Computed values

crystal	symmetry	case	functional	remark	result	measured
Ga3Mg2Mn	Cmcm	-	r²SCAN	-	maximum local magnetic moment 3.18 μB; net magnetization 0.00 T; magnitude of the spin polarisation of the Fermi-level density of states 0.00 %; energy by which FM order is favored over the best competing order -54 meV per magnetic atom	-
Sr2AgAl3	Cm	-	r²SCAN, from the Fermi surface	-	mean intraband plasma frequency 3.48 eV	-
Te3Y2	Fddd	-	r²SCAN+rVV10	-	modulus of elasticity in shear 23 GPa; Young's modulus of elasticity 57 GPa	-
Ag7Pt5	P-3m1	-	vdW-DF3-opt2	-	volume per atom 16.1 Å³/atom	-
Sr3Al2Si2	Immm	-	r²SCAN	-	ρ 3.16 g cm⁻³; E_compound − E_competing phases -42 meV per atom; cohesion energy 3.61 eV/atom; N(EF) 0.27 per eV per atom	-
Gd2TiO5	Pnma	temperature: 300, mass of: Gd, mass: 56.5	Boltzmann equation in r²SCAN+U, with Gd's mass set to 56.5	without scattering by spins	Tr(κph)/3 at room temperature from the phonon Boltzmann equation at the r2SCAN+U level, with one atomic species assigned a different mass 8.02 W/mK; largest eigenvalue of the κl tensor at room temperature (Peierls–Boltzmann equation, r2SCAN+U, mass of one species rescaled) 11.61 W/mK; κ_lat along the lowest-conductivity axis (T = 300 K, BTE, r²SCAN+U, mass of one atomic species changed) 6.16 W/mK; ratio of highest to lowest directional lattice thermal conductivity at room temperature from the Boltzmann transport equation with r2SCAN+U and a modified atomic mass for one element 1.89; average isotopically pure lattice thermal conductivity at room temperature (BTE, r2SCAN+U, atomic mass of one element modified) 8.07 W/mK; r²SCAN+U phonon BTE thermal conductivity in the a direction at room temperature with a modified mass for one atomic species 6.16 W/mK	-
CLa2O5	Ama2	-	r²SCAN+rVV10	-	E_f -3.07 eV/atom	-
In2Sb2Te5	P-3m1	-	r²SCAN+rVV10	-	total magnetic moment per atom 0.00 Bohr magnetons per atom	-
Ag2MnSiSe4	Pc	-	r²SCAN	-	volume per atom 24.9 Å³/atom	-
CaGeMgO4 olivine	-	-	r²SCAN	-	total magnetic moment per atom 0.00 Bohr magnetons per atom	-
Ag2MgMnO4	P2/m	-	r²SCAN	-	bulk modulus B 145 GPa	-
La2Rh2Sn (010) surface	C2/c	-	r²SCAN	-	surface energy γ 0.94 J/m^2	-
NbNi6W	Pmm2	-	G₀W₀@r²SCAN	-	G0W0 quasiparticle lifetime of electrons 2 eV above the Fermi level 7.1 fs; G0W0 electron inelastic mean free path at 2 eV 1.4 nm; G0W0 electron inelastic mean free path at 5 eV 1.2 nm; G0W0 quasiparticle lifetime of holes 2 eV below the Fermi level 3.8 fs; hot-hole inelastic mean free path λh at 2 eV from one-shot GW 0.5 nm	-
Hf3MgN4	I4/mmm	spin-orbit: if heavy	the bands' velocities (r²SCAN, with PBEsol's spin-orbit correction)	-	ħω_p (r2SCAN, incl. any SOC correction) 6.14 eV	-
Be2Sb4SiSn	I-4	-	r²SCAN	-	volume per atom 26.4 Å³/atom	-
AgCuGaInTe4	I-4	-	r²SCAN+rVV10	-	E_f -0.32 eV/atom	-
alpha-IrV	Cmmm	-	GGA-PBEsol	-	volume per atom 13.4 Å³/atom	volume 13.67 Å³/atom (diffraction)
NiTiZn3	P4/nmm	-	r²SCAN	-	ρ 7.44 g cm⁻³; E_compound − E_competing phases 67 meV per atom; cohesion energy 2.97 eV/atom; N(EF) 0.48 per eV per atom	-
Al2Zn	P-3m1	gap: HSE06, wavelength: 365, period: 100, width: 30, height: 300	Meep, on r²SCAN+D4	-	wire grid polarizer contrast ratio at 365 nm 65.2 dB; TM transmittance of the wire-grid polarizer at 365 nm 81 %	-
N5Ti6 (10-1) surface	C2/m	-	r²SCAN	-	electron work function 2.95 eV	-
Ba2Cu3O5	Cmmm	-	r²SCAN+U	-	average sound velocity vm 3.11 km s⁻¹; highest acoustic velocity v_max over all propagation directions 6.54 km s⁻¹; speed of the slowest acoustic mode in its slowest direction 1.85 km s⁻¹; polycrystalline acoustic impedance 32.1 MRayl; κ_min (Cahill, 300 K) 0.90 W/mK	-
ordered CdTe0.5Se0.5 (01-18) surface	R3m	-	r²SCAN+rVV10	-	surface energy γ 0.40 J/m^2	-
rutile GeO2	P42/mnm	-	r²SCAN with the gap of HSE06, with independent particles	-	largest principal refractive index in the long-wavelength limit 1.96; single-oscillator energy E0 11.9 eV	-
Hg2Sr3	P4/mbm	-	GGA-PBEsol	-	ρ 6.32 g cm⁻³; N(EF) 0.82 per eV per atom	-